According to PW91, InGaAsSb (R3m) (lattice parameters set to InGaPSb values) (remark: without LO-TO splitting) has a top zone-centre optical mode of 250 1/cm.
According to PET-MAD-S 1.6 (machine-learned potential), hexagonal-diamond Ge (P63/mmc) (+0.5% uniaxial strain along [11-20]) has an average volume per atom of 23 Å3/atom. Experiment gives unstrained Ge (Fd-3m) a volume of 22.63 Å³/atom (diffraction).